DFT results

- Cd2SnPb3Te6 [P-3m1], P-3m1 ordering, 17% unlike pairs: r2SCAN cell volume per atom 32.1 Å^3/atom
- C6H15N3O7 [P2_1]: PET-OMat-S+D3(BJ) (machine-learned potential) (remark: without LO-TO splitting) maximum zone-center phonon frequency (no LO-TO splitting) 3321 cm^-1
- Ga2Cu2YBa [P-3m1], under uniaxial strain of +1.2% in the [1-100] direction: r2SCAN average strain perpendicular to the loading direction -0.364 %
- Zr3Rh2PdAl3 [P-62m]: HSE06 theoretical band gap 0.00 eV
- Zr4SiN5 [R-3m]: PBEsol cell volume per atom 11.0 Å^3/atom
- TiScGeN [P-3m1]: PBEsol bulk modulus K 143 GPa
- HgZn2Te3 [P1], under uniaxial strain of +2.4% in the [001] direction: r2SCAN unit cell dimension a 4.347 Å, unit-cell parameter b 7.649 Å, c-axis lattice parameter 11.05 Å, ρ_calc 7.063 g/cm³, average nearest-neighbor distance 2.692 Å, min. Hg–1NN distance 2.770 Å
- C40H24S2 [P-1], at 2 GPa: r²SCAN+D3(BJ) cell volume per atom 9.0 Å^3/atom; vs measured: C40H24S2 (P-1) at ambient pressure: volume 10.57 Å³/atom (200 K, diffraction)
- Ti5Se6 [R-3m]: r²SCAN+rVV10 cell volume per atom 19.1 Å^3/atom
- Re4W2Ta [I4mm]: r2SCAN DOS within ~0.2 eV of E_F 0.713 states/eV per atom
- CuFeAg2P2O8 [P-4], using the Ag2FeCuAs2O8 cell parameters: PBEsol arithmetic mean of the Voigt and Reuss shear moduli 23.46 GPa, Young's modulus E in the Hill approximation 60.25 GPa, C11 126.8 GPa, C12 55.94 GPa, C13 36.44 GPa, C33 32.74 GPa
- C8H4As2 [P2_1/c], 4.5 GPa: rVV10 unit cell dimension a 4.028 Å, unit-cell parameter b 8.837 Å, c-axis lattice parameter 9.841 Å, ρ_calc 2.568 g/cm³, average nearest-neighbor distance 1.260 Å, min. As–1NN distance 1.738 Å
- CoPd2RuGe8 [C2]: PET-OMat-S (machine-learned potential) cell volume per atom 16.6 Å^3/atom
- InAl5PAs5 [Pmm2]: HSE06 theoretical direct band gap 2.049 eV
- LiUO3 [R-3c]: r²SCANh maximum atom-resolved spin moment 1.099 μ_B
- In4HgPd [Imma]: r2SCAN ΔE_f -0.25 eV atom⁻¹